Simulation summary

compound & symmetry & system & experimental value & functional & remark & result \\
\hline
wurtzite BP & - & +2.25% biaxial strain in the (11-20) plane & unstrained BP (zinc blende, F-43m): highest zone-centre phonon = 794 cm⁻¹ (300 K, Raman scattering) & WC & without LO-TO splitting & maximum zone-center phonon frequency (no LO-TO splitting) 801 cm^-1 \\
Fe$_{2}$GaC & C2/m, #12 & - & - & r²SCAN & not the ground state & net spin moment 0.7 μ_B/atom \\
LiBiS$_{2}$ & R-3m, #166 & +1.5% biaxial strain in the (0001) plane, other dimensions held & - & DD-r²SCANH & - & computed E$_{g}$ 2.2 eV \\
PbH$_{4}$ & C2/c, #15 & at 8 GPa & - & rVV10 & - & average volume per atom 9 Å^3/atom \\
TiVSi & P4/nmm, #129 & - & - & LDA & - & mean density of states in a window of roughly ±0.2 eV centred on E$_{F}$ 0.498 states/eV per atom \\
BaTiN2 & I-42d & at 10 GPa & - & PBEsol & without LO-TO splitting & maximum zone-center phonon frequency (no LO-TO splitting) 885 cm^-1 \\
PtAg5 & P-62m & - & - & EAM (force field) & - & average volume per atom 16 Å^3/atom \\
Ti$_{8}$Fe$_{2}$ZnCd & I4/mmm, #139 & +0.75% uniaxial strain along [001] & - & PET-OMat-S (machine-learned potential) & - & average volume per atom 16 Å^3/atom \\
LuVO4 & P2/c & - & LuVO4 (I41/amd): band gap = 3.8 eV (single crystal) & RS-DDH & - & computed smallest direct gap 3.717 eV \\
WPd3 & I4/mmm & at 10 GPa & - & r²SCAN+D3(BJ)-ATM & - & mean density of states in a window of roughly ±0.2 eV centred on E$_{F}$ 0.586 states/eV per atom; mean magnitude of the group velocity on the Fermi surface 4.347 10⁵ m/s \\
Y$_{2}$Rh$_{6}$BC & Fm-3m, #225 & - & - & MS1 & - & average volume per atom 14 Å^3/atom \\
RhPtZnSn & Pmmm, #47 & - & - & HSE06 & - & average volume per atom 16 Å^3/atom \\